Calculated properties

Calculations on Pb₂ZrSnO₆ (Pmm2, No. 25) (+1% biaxial strain in the (001) plane) with GGA-PBE yield a lattice constant a of 4.190 Å, a lattice constant b of 8.330 Å, a lattice constant c of 4.201 Å, a density of 8.158 g/cm³, a mean distance to the nearest neighbour of 2.149 Å and a shortest distance from Zr to its first shell of neighbours of 1.978 Å.
Calculations on Pb₃SSe₂ (Immm, No. 71) with PW91 yield a calculated smallest direct gap of 0.483 eV.
With LDA, we obtain for half-Heusler LuNiSb (F4̄3m, No. 216) (+1.2% biaxial strain in the (111) plane) an energy relative to the unstrained cell of 3.213 meV/atom and a mean in-plane stress, positive in tension of 2.625 GPa.
With PET-MAD-S 1.6 (machine-learned potential), we obtain for CaAg₃ (I4/mmm, No. 139) a volume of 20 Å³ per atom.
With HSE06@PBE, we obtain for Sr₆SiGeO₂ (Pmma, No. 51) (Pmma order with 33% unlike pairs) a calculated band gap of 0.8 eV.
With r²SCAN, we obtain for SiO₂ (I4₁/amd, No. 141) a density of 3.892 g/cm³, a mean distance to the nearest neighbour of 1.760 Å, a lattice constant a of 3.488 Å, a lattice constant c of 8.427 Å and a shortest distance from Si to another atom of 1.760 Å. In the lab, SiO2 (phase not stated) shows a density of 2.6 g/cm³ (298 K).
With RPBE, we obtain for La₂RuAlO₆ (P4/mmm, No. 123) (remark: doubtful: it includes the strain energy of another functional's geometry) a formation energy of -2.4 eV per atom.
With r²SCAN, we obtain for MgZnSc4O8 (F-43m) a lattice constant a of 8.756 Å, a density of 3.933 g/cm³, a mean distance to the nearest neighbour of 2.051 Å, a shortest distance from Sc to its first shell of neighbours of 2.112 Å and a longest distance from Sc to its first shell of neighbours of 2.121 Å.
Calculations on LiNi (Pm3̄m, No. 221) with PW91 (remark: doubtful) yield a density of states within about 0.2 eV of the Fermi level of 0.777 states/eV per atom.
Calculations on CuAlO2 (P63/mmc) (on the lattice of CuGaO2) with GGA-PBEsol (remark: without LO-TO splitting) yield a highest zone-center phonon of 756 cm⁻¹. Measurements on unstrained CuAlO2 (delafossite, R-3m) find a highest zone-centre phonon of 767 cm⁻¹ (powder, Raman spectroscopy).
With r²SCAN, we obtain for Cd4SSe2Te (Pm) (+2% biaxial strain in the (001) plane) a hole mass (harmonic mean over directions) of 0.280 m_e, an energy relative to the unstrained cell of 4.670 meV/atom and a mean in-plane stress, positive in tension of 1.377 GPa.
Calculations on CsCl-type ScRu (-3% uniaxial strain along [110]) with GGA-PBEsol yield a lowest optical phonon at the zone centre (negative if imaginary) of 212.7 cm⁻¹.
With GGA-PBEsol, we obtain for Rb₃Y₂P₃ (R3̄m, No. 166) a volume of 42 Å³ per atom.
With GGA-PBE, we obtain for a sheet of C a work function of 4.3 eV.
With PET-MAD-S 1.6 (machine-learned potential), we obtain for In₄AsN₃ (P4̄3m, No. 215) (+2.25% uniaxial strain along [111]) an energy relative to the unstrained cell of 4.239 meV/atom and a uniaxial stress, positive in tension of 3.308 GPa.
Calculations on Sc₂MnS₄ (Fd3̄m, No. 227) (+0.8% uniaxial strain along [001]) with PW91 yield a calculated band gap of 0.7 eV.
Calculations on HgBe3S2Se2 (Pmm2) with HSE06@PBE yield a calculated smallest direct gap of 2.404 eV.
With r²SCAN, we obtain for CdSnO3 (C2/m) (-2% biaxial strain in the (001) plane) (remark: doubtful) a hole mass (harmonic mean over directions) of 4.857 m_e and an energy relative to the unstrained cell of 5.829 meV/atom.
Calculations on Cd₂GeSiO₆ (R3, No. 146) (+0.8% uniaxial strain along [0001]) with r²SCAN yield a volume of 11 Å³ per atom.
With HSE, we obtain for cinnabar (HgS) (P3221) (-3% biaxial strain in the (0001) plane, other dimensions held) a calculated smallest direct gap of 1.746 eV. As measured, unstrained HgS (hexagonal, P3121) has a band gap of 2.0 eV (300 K).
Calculations on Hf2ZrTiO8 (P-4m2) (+2.4% biaxial strain in the (001) plane, other dimensions held) with PBE0 yield a calculated smallest direct gap of 4.666 eV.
With PBE+U, we obtain for CoZnVO₄ (P4₁22, No. 91) a largest spin moment on one atom of 2.710 μB.
With MACE-MPA-0+D3(BJ) (machine-learned potential), we obtain for CaMgOS (Cm, No. 8) (remark: doubtful: the cells may differ in a second way, such as a distortion that only some of them made, so their differences needn't come from the stated change) an energy relative to the R3m order of 34.56 meV/atom.
Calculations on TiSSe (R3m, No. 160) with PBE+D3(BJ) yield a formation energy of -1.2 eV per atom.
With PBE+U, we obtain for MnFeB₂O₆ (P1̄, No. 2) a lattice constant a of 4.631 Å, a lattice constant b of 4.664 Å and a lattice constant c of 5.538 Å.
Calculations on a 2D sheet of MgI₂ (-1.6% uniaxial strain in its plane, at right angles to a shortest lattice vector) with PBE+D3(BJ) yield an electron affinity of 2.7 eV.
Calculations on CaF2-type CoSi₂ (at 12 GPa) with SCAN (remark: without LO-TO splitting) yield a highest zone-center phonon of 386 cm⁻¹.
Calculations on MgCdSTe (R3m, No. 160) with GGA-PBE yield a volume of 29 Å³ per atom.
With GGA-PBEsol, we obtain for AlBN2 (Cm) a volume of 9 Å³ per atom.
Calculations on Cd₂SSe (P3m1, No. 156) with GGA-PBE yield a hole mass (harmonic mean over directions) of 0.281 m_e.
With GGA-PBE, we obtain for W (Fm-3m) a lattice constant a of 4.040 Å, a density of 18.52 g/cm³ and a mean distance to the nearest neighbour of 2.857 Å. When W (bcc, Im-3m) is measured, the density is 19.27 g/cm³. When W (γ (fcc, A1), Fm-3m) is measured, a = 4.13 Å (film, 298 K).
With PW91, we obtain for Na₃As (Fm3̄m, No. 225) (remark: doubtful: the gap is so narrow that the bands may be crossed or inverted) a calculated band gap of 0.1 eV.